Simulation summary

Task: estimate the optB86b-vdW result for Ca1 Pb1 Te2 (P4/mmm, #123).
Answer: volume 33.2 Å³/atom

Task: estimate the r2SCAN result for Cd7 P32 Si16 W1 Zn8 (I-4, #82).
Answer: volume 20.0 Å³/atom

As measured, VO (Fm-3m) has a volume of 8.74 Å³/atom (diffraction).
Task: estimate the r2SCAN+U+rVV10 result for vanadium monoxide (VO) (Pmmn, #59).
Answer: volume 9.9 Å³/atom

Q: What does r2SCAN+rVV10 give for Ag2 La1 Mg3 (P6/mmm, #191)?
A: The volume is 22.8 Å³/atom.

Task: estimate the r2SCAN+rVV10 result for Ba1 Cu1 In3 (I4mm, #107).
Answer: volume 25.9 Å³/atom

Task: estimate the r2SCAN result for In1 Ir1 (C2/m, #12).
Answer: volume 18.2 Å³/atom

Q: What does r2SCAN give for Hf2HgN (Cmcm)?
A: The volume is 16.2 Å³/atom.

Task: estimate the r2SCANh result for As1 Ru1 Te1 (P21/c, #14).
Answer: volume 19.7 Å³/atom

Q: What does r2SCAN give for PrSiS3 (P21/c)?
A: The volume is 22.9 Å³/atom.

Task: estimate the r2SCAN+rVV10 result for N5 Sc4 Ta1 (Immm, #71).
Answer: volume 11.0 Å³/atom

Q: What does r2SCAN give for C1 Hf1 N3 Zr3 (Pm-3m, #221)?
A: The volume is 12.2 Å³/atom.

Q: What does r2SCAN give for O7 Pa2 Pb2 (Fd-3m, #227)?
A: The volume is 17.0 Å³/atom.

Task: estimate the r2SCAN result for C36 Fe1 Si35 (P3m1, #156).
Answer: volume 10.4 Å³/atom

When As1 Pd1 Zr1 (Pmmn) is measured, the volume is 16.72 Å³/atom (diffraction).
Task: estimate the r2SCAN result for As1 Pd1 Zr1 (Pmmn, #59).
Answer: volume 17.2 Å³/atom

Task: estimate the r2SCAN+rVV10 result for Cd3 Cu2 P10 (R3m, #160).
Answer: volume 19.1 Å³/atom

Experimentally, CaAl2O4 (P21/c) has a volume of 12.76 Å³/atom (diffraction).
Task: estimate the r2SCAN result for monocalcium aluminate (CaAl2O4) (P21, #4).
Answer: volume 12.8 Å³/atom

Task: estimate the r2SCAN result for Cd1 N3 Ti4 (P63/mmc, #194).
Answer: volume 11.8 Å³/atom

Task: estimate the r2SCAN+rVV10 result for Mg2FeIr5B2 (P4/mbm).
Answer: volume 12.7 Å³/atom

Q: What does PBEsol give for Cd1 Hg1 Mg2 S4 (I-42m, #121)?
A: The volume is 23.7 Å³/atom.

Task: estimate the r2SCAN result for Au2 Sr3 Zn3 (Cmcm, #63).
Answer: volume 26.7 Å³/atom

Q: What does r2SCAN+rVV10 give for SmBr3 (Cmcm)?
A: The volume is 29.1 Å³/atom.

Task: estimate the r2SCAN+rVV10 result for Bi2 Hg1 Sn1 (I-42d, #122).
Answer: volume 37.9 Å³/atom

Task: estimate the r2SCANh result for Al15 O32 Pd1 Zn8 (C2/m, #12).
Answer: volume 9.5 Å³/atom

Q: What does HSE06 give for O6 Pb2 Pr1 Sb1 (R-3, #148)?
A: The volume is 15.5 Å³/atom.

Q: What does r2SCANh give for Ni1 O6 Si2 Zn1 (C2/c, #15)?
A: The volume is 10.7 Å³/atom.

Q: What does r2SCAN give for Ga1 Ge1 Y2 (P21/m, #11)?
A: The volume is 23.2 Å³/atom.

Task: estimate the r2SCAN result for Nb2B3 (Cmcm).
Answer: volume 10.1 Å³/atom

Q: What does r2SCAN give for Zr4C3N (R-3m)?
A: The volume is 12.8 Å³/atom.

Q: What does HSE06 give for Lu1 O9 Ta3 (P21/m, #11)?
A: The volume is 12.2 Å³/atom.

Task: estimate the r2SCAN result for Rh3 Te8 (R-3, #148).
Answer: volume 25.0 Å³/atom

Task: estimate the r2SCAN+rVV10 result for Ba2 Ga3 Ge1 (Fmmm, #69).
Answer: volume 27.9 Å³/atom

Task: estimate the r2SCAN+rVV10 result for Li2 Sn1 Te4 Tl2 (P42/mcm, #132).
Answer: volume 33.0 Å³/atom